{"formula": "LiPVO4F", "sg": "P-1", "case": "Ge substituting for P, 1 in 4", "xc": "r2SCAN", "a-axis length [Å]": 5.186, "cell parameter along the b axis [Å]": 5.322, "c-axis length [Å]": 7.310, "average distance from the impurity site to the 4 nearest atoms [Å]": 1.746, "change in average atomic volume [%]": 0.959}
{"formula": "monoclinic Ag₇Pd₅", "sg": "C2/m", "xc": "r2SCAN", "a-axis length [Å]": 14.70, "cell parameter along the b axis [Å]": 2.841, "c-axis length [Å]": 10.53, "crystallographic density D_x [g/cm^3]": 11.00, "average nearest-neighbor distance ⟨d_NN⟩ [Å]": 2.815, "cell angle beta (conventional cell) [degrees]": 117.8}
{"formula": "CuZn2AlSe4", "sg": "Pm", "xc": "HSE06", "a-axis length [Å]": 6.570, "cell parameter along the b axis [Å]": 3.973, "c-axis length [Å]": 6.936, "crystallographic density D_x [g/cm^3]": 4.926, "average nearest-neighbor distance ⟨d_NN⟩ [Å]": 2.403, "Cu–neighbour distance averaged over the 4 closest atoms [Å]": 2.429}
{"formula": "orthorhombic Al₃GaIn₃P₇", "sg": "Imm2", "case": "hafnium atom occupying an indium lattice site (site 1 of 3), 1 in 6", "xc": "r2SCAN", "a-axis length [Å]": 3.973, "cell parameter along the b axis [Å]": 3.982, "c-axis length [Å]": 40.01, "average distance from the impurity site to the 4 nearest atoms [Å]": 2.499, "change in average atomic volume [%]": 0.002}
{"formula": "tetragonal Sn₃Ba₄O₁₀", "sg": "I4/mmm", "case": "bismuth atom occupying a tin lattice site (site 1 of 2), 1 in 6", "xc": "r2SCAN", "a-axis length [Å]": 4.183, "c-axis length [Å]": 30.07, "average distance from the impurity site to the 6 nearest atoms [Å]": 2.172, "change in average atomic volume [%]": 2.757}
{"formula": "AgCrP2S6", "sg": "P2/c", "case": "Cd substituting for Ag, 1 in 4", "xc": "r2SCAN+rVV10", "remark": "not the ground state", "a-axis length [Å]": 6.759, "cell parameter along the b axis [Å]": 10.57, "c-axis length [Å]": 5.916, "average distance from the impurity site to the 6 nearest atoms [Å]": 2.739, "change in average atomic volume [%]": -0.485}
{"formula": "tetragonal Ga₃FeSc₄", "sg": "P4/mmm", "xc": "r2SCAN", "a-axis length [Å]": 3.235, "c-axis length [Å]": 13.51, "crystallographic density D_x [g/cm^3]": 5.224, "average nearest-neighbor distance ⟨d_NN⟩ [Å]": 2.821, "shortest nearest-neighbor distance [Å]": 2.713}
{"formula": "cubic RhYSb", "sg": "F4̄3m", "case": "lutetium atom occupying an yttrium lattice site, 1 in 8", "xc": "r2SCAN", "a-axis length [Å]": 6.511, "average distance from the impurity site to the 4 nearest atoms [Å]": 2.789, "change in average atomic volume [%]": -0.472}
{"formula": "rhombohedral Zn₂Mg₂S₃Se", "sg": "R3m", "case": "aluminum atom occupying a zinc lattice site (next to 4 S), 1 in 8", "xc": "r2SCAN", "a-axis length [Å]": 3.972, "c-axis length [Å]": 38.71, "average distance from the impurity site to the 4 nearest atoms [Å]": 2.315, "change in average atomic volume [%]": 0.745}
{"formula": "orthorhombic PdRb₂O₂", "sg": "Cmc2₁", "case": "barium atom occupying a rubidium lattice site (4-fold site), 1 in 12", "xc": "HSE06", "a-axis length [Å]": 3.249, "cell parameter along the b axis [Å]": 11.11, "c-axis length [Å]": 10.22, "average distance from the impurity site to the 4 nearest atoms [Å]": 2.603, "change in average atomic volume [%]": 0.003}
{"formula": "tetragonal ordered InP₀.₃₇₅Sb₀.₆₂₅", "sg": "P4mm", "xc": "r2SCAN", "a-axis length [Å]": 5.748, "c-axis length [Å]": 12.87}
{"formula": "Ni8In2P", "sg": "P4/mmm", "case": "As substituting for P, 1 in 4", "xc": "r2SCAN", "a-axis length [Å]": 3.679, "c-axis length [Å]": 10.09, "average distance from the impurity site to the 8 nearest atoms [Å]": 2.303, "change in average atomic volume [%]": 0.879}
{"formula": "Y5Ge3", "sg": "P63/mcm", "case": "Au substituting for Ge, 1 in 12", "xc": "r2SCAN", "a-axis length [Å]": 8.497, "c-axis length [Å]": 6.476, "average distance from the impurity site to the 11 nearest atoms [Å]": 3.235, "change in average atomic volume [%]": 0.623}
{"formula": "monoclinic CoPb₂TeO₆", "sg": "C2/m", "case": "chromium atom occupying a cobalt lattice site, 1 in 4", "xc": "r2SCAN", "a-axis length [Å]": 9.759, "cell parameter along the b axis [Å]": 5.658, "c-axis length [Å]": 5.737, "average distance from the impurity site to the 6 nearest atoms [Å]": 2.035, "change in average atomic volume [%]": -0.215}
{"formula": "monoclinic Mo₃TiSTe₇", "sg": "Pm", "case": "chlorine atom occupying a tellurium lattice site (site 1 of 7), 1 in 14", "xc": "rVV10", "a-axis length [Å]": 6.202, "cell parameter along the b axis [Å]": 3.558, "c-axis length [Å]": 13.81, "average distance from the impurity site to the 3 nearest atoms [Å]": 2.526, "change in average atomic volume [%]": -2.439}
{"formula": "trigonal GaY₆Sb₂", "sg": "P31m", "xc": "r2SCAN", "a-axis length [Å]": 8.229, "c-axis length [Å]": 4.304}
{"formula": "orthorhombic PtCo₂Y₅", "sg": "Fmmm", "case": "nickel atom occupying a cobalt lattice site, 1 in 8", "xc": "PBEsol", "a-axis length [Å]": 9.948, "cell parameter along the b axis [Å]": 10.12, "c-axis length [Å]": 14.02, "average distance from the dopant atom to the nearest neighboring atom [Å]": 2.317, "change in average atomic volume [%]": 0.091}
{"formula": "tetragonal InRh₂Mg", "sg": "P4/mmm", "xc": "r2SCAN", "a-axis length [Å]": 4.436, "c-axis length [Å]": 3.169}
{"formula": "α-Zn₃BPO₇", "xc": "r2SCAN", "a-axis length [Å]": 9.745, "cell parameter along the b axis [Å]": 12.74, "c-axis length [Å]": 4.896, "crystallographic density D_x [g/cm^3]": 4.410, "average nearest-neighbor distance ⟨d_NN⟩ [Å]": 1.601, "cell angle beta (conventional cell) [degrees]": 119.9, "experiment": "a = 9.725, b = 12.72, c = 4.874 Å (single crystal, single-crystal X-ray diffraction, on the paper's own axes), density 4.442 g/cm³ (monoclinic, calculated from X-ray cell)"}
{"formula": "Ti3InS6", "sg": "R-3", "xc": "r2SCAN", "a-axis length [Å]": 5.932, "c-axis length [Å]": 22.89, "crystallographic density D_x [g/cm^3]": 3.219, "average nearest-neighbor distance ⟨d_NN⟩ [Å]": 2.486, "shortest nearest-neighbor distance [Å]": 2.416}
{"formula": "tetragonal bismuth oxytelluride (Bi₂O₂Te)", "sg": "I4/mmm", "case": "gallium atom occupying a bismuth lattice site, 1 in 10", "xc": "PBEsol", "a-axis length [Å]": 3.950, "c-axis length [Å]": 12.62, "average distance from the impurity site to the 4 nearest atoms [Å]": 1.912, "change in average atomic volume [%]": -0.901}
{"formula": "NiTeO", "sg": "P4/nmm", "xc": "PBEsol", "a-axis length [Å]": 3.770, "c-axis length [Å]": 7.318, "crystallographic density D_x [g/cm^3]": 6.457, "average nearest-neighbor distance ⟨d_NN⟩ [Å]": 2.130, "average distance between each Te atom and its closest neighbour [Å]": 2.507}
{"formula": "orthorhombic BiAuNa₂", "sg": "Cmcm", "xc": "r2SCAN", "a-axis length [Å]": 9.410, "cell parameter along the b axis [Å]": 7.669, "c-axis length [Å]": 5.908, "experiment": "a = 9.447 Å (single crystal, single-crystal X-ray diffraction, on the paper's own axes)"}
{"formula": "trigonal In₃Au₃Pd₂", "sg": "P31m", "case": "silver atom occupying a gold lattice site, 1 in 9", "xc": "r2SCAN", "a-axis length [Å]": 7.219, "c-axis length [Å]": 3.277, "average distance from the impurity site to the 12 nearest atoms [Å]": 3.008, "change in average atomic volume [%]": -0.018}